crystal	symmetry	case	functional	remark	result	experimental value
monoclinic SnGe5Te6	#6	-	HSE06@PBE	-	calculated band gap 0.43 eV	-
rhombohedral graphite (C)	#166	-	GFN1-xTB (tight binding)	-	shear modulus (Hill average) 110.5 GPa; Young's modulus (Hill average) 275.4 GPa; elastic constant C11 1169 GPa; elastic constant C12 336.6 GPa; elastic constant C13 2.08 GPa; elastic constant C33 23.83 GPa	C (Fd-3m): shear modulus 535.7 GPa (295 K, Voigt-Reuss-Hill average of measured elastic constants); C (diamond, Fd-3m): Young's modulus 1143 GPa (CVD)
cubic HfZr3N4	#221	-	GGA-PBEsol	-	volume 11.7 Å³ per atom	-
ε-InSe	-	under biaxial strain of -2% in the (0001) plane	PBE+D3(BJ)	-	calculated band gap 0.69 eV	unstrained InSe (P-6m2): band gap 1.31 eV (4 K, near-band-edge photoluminescence peak)
orthorhombic GeSi15	#38	-	GGA-PBEsol	doubtful	mean electron mass 0.26 electron masses	-
tetragonal LaRhSi3	#107	shear strain of +3.6% between the [100] and [001] directions	GGA-PBEsol	-	lowest optical phonon at the zone centre (negative if imaginary) 127.5 cm⁻¹	-
orthorhombic RhCo3	#65	-	GGA-PBEsol	-	net moment 1.44 μB per atom	-
monoclinic TiSi2O6	#5	under biaxial strain of -0.8% in the (001) plane	rigid-ion Morse (force field)	-	volume 14.1 Å³ per atom	-
M'-YTaO4	-	-	PBE0@PBE	-	calculated band gap 6.68 eV	optical gap 5.1 eV (at an unstated temperature, from absorption and luminescence, on a powder)
monoclinic CaScBiTe2Se2	#10	-	GGA-PBE	doubtful: it includes the strain energy of another functional's geometry	energy of formation -1.09 eV per atom	-
fluorite-type NiSi2	-	[001] axis strained uniaxially by -4.5%	r²SCAN	-	density of states within about 0.2 eV of the Fermi level 0.263 states/eV per atom; mean Fermi velocity 6.551 10⁵ m/s	-
tetragonal PbTiN2	#129	under biaxial strain of -1.2% in the (100) plane	PET-OMAD-S (machine-learned potential)	-	energy relative to the unstrained cell 2.373 meV/atom; mean in-plane stress, positive in tension -2.297 GPa	-